[r²SCAN+rVV10] MgCO3·5H2O [P-1]: B_0 = 44 GPa
[derived from r²SCAN and from AFQMC on cohesion (with the RPA's size correction)] magnesium tin nitride [Pna21]: cohesive energy per unit volume (AFQMC) = 0.302 eV/Å³
[r²SCAN+rVV10] Ta2VBi [P4/mmm]: site magnetic moment (max.) = 1.66 μB, μ_0M_s = 0.00 T, magnitude of the spin polarization at the Fermi level = 0.00 %, energetic preference for ferromagnetism over the lowest-lying alternative ordering = -48 meV per magnetic atom
[diffusion Monte Carlo on cohesion (with LDA's fixed nodes, against r²SCAN)] beryllium phosphide [I41/acd]: DMC correction to E_coh = -0.30 eV/atom
[DFT-r2SCAN] K3BaNb2As4 [Cm]: G = 12 GPa, Young's modulus = 31 GPa
[DFT-r2SCAN] bismuth [P21/m]: atomic volume = 36 Å3/atom [experiment: Bi (R-3m): volume 35.38 Å³/atom (diffraction)]
[DFT-HSE06] strontium borophosphate [P31]: atomic volume = 12 Å3/atom [experiment: SrBPO5 (P3121): volume 11.54 Å³/atom (diffraction)]
[the RPA on two polymorphs] Dy2MgS4 [Fd-3m]: RPA correction to ΔE relative to the starting polymorph = 0.0 meV per atom, RPA energy relative to the starting structure = 0.0 meV per atom